First-principles data

LaNiC2 in Amm2, No. 38 / rVV10 / formation energy from the elements: -0.25 eV per atom
B2 RuAl in Pm-3m, No. 221 / B3LYP / formation energy from the elements: -0.85 eV per atom; vs measured: formation enthalpy -124.1 kJ/mol, or -0.6431 eV/atom (powder, direct synthesis calorimetry)
OsGe2 in C2/m, No. 12 / DFT-PBE / a-axis length: 9.097 angstrom / b-axis lattice constant: 3.134 angstrom / length of lattice vector c: 7.760 angstrom / β: 119.16 deg
A15 Nb3Ge / vdW-DF3-opt2 / formation energy from the elements: -0.29 eV per atom
KZn4(BO3)3 in P2/c / BLYP / formation energy from the elements: -2.07 eV per atom
LaIn3 in Pm-3m / rev-vdW-DF2 / a-axis length: 4.756 angstrom; vs measured: a = 4.732 Å
spinel Co3S4 / DFT (LDA) / computed energy band gap: 0.00 eV
wurtzite CdS in P63mc, No. 186 / HSEsol / a-axis length: 4.122 angstrom / length of lattice vector c: 6.693 angstrom; vs measured: a = 4.135, c = 6.712 Å (298 K, powder X-ray diffraction)
gamma-CsPbI3 in Pnma, No. 62, r2SCAN+rVV10 optimized structure / CAM-B3LYP / computed direct band gap: 4.68 eV
TmFeO3 in Pnma / RPBE / low-frequency dielectric constant: 55.1
alpha-TeO2 in P41212, No. 92 / DFT-r2SCAN / low-frequency dielectric constant: 21.1; vs measured: static permittivity 23.4 (single crystal, 298 K)
Cd3As2 in I41/acd, No. 142 / AM05 / formation energy from the elements: -0.06 eV per atom; vs measured: formation enthalpy -38.1 kJ/mol, or -0.079 eV/atom (tetragonal, 298 K)